| Crystal | Symmetry | System | Functional | Remark | Result | observed |
|---|---|---|---|---|---|---|
| AgZn2AlSe2S2 | Fmm2 | - | MGGAC | - | electron effective mass 0.23 m₀ | - |
| BaZrO3 | I4/mcm | - | PBEsol | - | static dielectric constant κ 55.7 | BaZrO3 (perovskite, Pm-3m): static permittivity = 40 (ceramic) |
| PtCd | P4/mmm | - | TPSS | - | atomic volume 17.1 Å3/atom | - |
| Mg2ScTaO6 | R3 | +1.5% (0001) biaxial strain, out-of-plane dimension fixed | HSEsol | - | calculated electronic band gap 5.95 eV | - |
| Ag2Al2TeSe3 | C2 | - | PBEsol | without LO-TO splitting | top zone-centre optical mode 348 cm^-1 | - |
| Fe6Pt4NiPd | I4/mmm | - | PBEsol | - | atomic volume 13.0 Å3/atom | - |
| SrCrF6 | P312 | - | r2SCAN | without LO-TO splitting | top zone-centre optical mode 623 cm^-1 | - |
| SiC | Imm2 | external pressure of 16 GPa | PBEsol | without LO-TO splitting | top zone-centre optical mode 1021 cm^-1 | SiC (3C (zinc blende), F-43m) at ambient pressure: highest zone-centre phonon = 797.5 cm⁻¹ (292 K, FTIR reflectance) |
| BaLa2SnO6 | R3 | - | LDA | - | electron effective mass 0.52 m₀ | - |
| ZnHfN2 | I-42d | - | HSE06 | - | calculated electronic band gap 3.10 eV | - |
| BaAu2In2 | I4/mmm | - | HSE06 | - | atomic volume 26.6 Å3/atom | BaAu2In2 (Pnma): volume = 25.51 Å³/atom (293 K, diffraction) |
| orthorhombic Cu3Ge | - | +1.5% (001) biaxial strain, out-of-plane dimension fixed | r²SCAN+SOC | - | near-Fermi-level density of states (DOS, window half-width ≈ 0.2 eV) 0.265 states/eV per atom; strain energy 5.113 meV atom⁻¹; ⟨σ_∥⟩ (tension positive) 4.311 GPa | - |
| ZrPt3S8 | P-3m1 | - | r²SCAN+D3(BJ) | - | lowest optical-branch frequency at the BZ center (negative for an imaginary mode) -109.0 cm^-1 | - |
| NbOClBr2 | C2 | - | r²SCAN+D3(BJ) | - | atomic volume 25.3 Å3/atom | - |
| TiTaZrAl5 | P4/mmm | - | PBEsol | - | lowest optical-branch frequency at the BZ center (negative for an imaginary mode) 137.2 cm^-1; ab-plane electron-phonon resistivity at room temperature 14.43 μΩ cm; c-axis electron-phonon resistivity at room temperature 30.14 μΩ cm; electron-phonon coupling parameter 0.184; electronic mean free path at room temperature 11.77 nm | - |
| FeCo2NiN | P4/mmm | on the lattice of FeCo2PdN | rVV10 | - | near-Fermi-level density of states (DOS, window half-width ≈ 0.2 eV) 0.999 states/eV per atom; spin polarisation near the Fermi level -69.11 %; maximum atom-resolved spin moment 2.622 Bohr magnetons | - |